- Sr2HgGe in Pm-3m: revTPSS average volume per atom 29 Å³/atom
- Cu3AlGa2Te6 in Cm, Cm order with 33% unlike pairs: DFT-r2SCAN average volume per atom 28 Å³/atom
- In$_2$AlBN$_4$ in R3m: SG4 average volume per atom 12 Å³/atom
- fcc Ar: DFT (LDA) average volume per atom 30 Å³/atom
- Sc$_6$TeSe$_4$ in C2/m: DFT-HSE06 average volume per atom 22 Å³/atom
- ZnCdTaN3 in Cm: DFT-r2SCAN average volume per atom 14 Å³/atom
- Ge$_2$Te$_5$ in C2/m: PET-MAD-S 1.6 (machine-learned potential) average volume per atom 34 Å³/atom
- TaNi$_2$ in Cmmm: DFT-PBEsol average volume per atom 13 Å³/atom; vs experimental value: TaNi2 (I4/mmm): volume 13.23 Å³/atom (diffraction)
- ZrPdSi in Pnma, +1.5% biaxial strain in the (001) plane: r²SCAN+D3(BJ) average volume per atom 16 Å³/atom
- Ta2Mo5 in I4/mmm: vdW-DF3-opt1 average volume per atom 16 Å³/atom
- Cu$_3$SbS$_4$ in Amm2, Imm2 order: DFT-PBEsol (remark: doubtful: a label or description may not fit the structure that was computed) average volume per atom 18 Å³/atom; vs experimental value: Cu3SbS4 (I-42m): volume 19.55 Å³/atom (diffraction)
- ScHf3C2Te2 in P-6m2: DFT-r2SCAN average volume per atom 18 Å³/atom
- ordered BeSn$_{0.5}$Ge$_{0.5}$Bi$_2$ in I-4: DFT-PBEsol average volume per atom 29 Å³/atom
- K$_2$O in Pnma: DFT (LDA) average volume per atom 18 Å³/atom; vs experimental value: K2O (Fm-3m): volume 22.22 Å³/atom (diffraction)
- Ru4Co5 in I4/mmm: DFT-r2SCAN average volume per atom 12 Å³/atom
- Cu$_3$FeSe$_2$S$_2$ in Cmm2: PET-OMat-S (machine-learned potential) average volume per atom 21 Å³/atom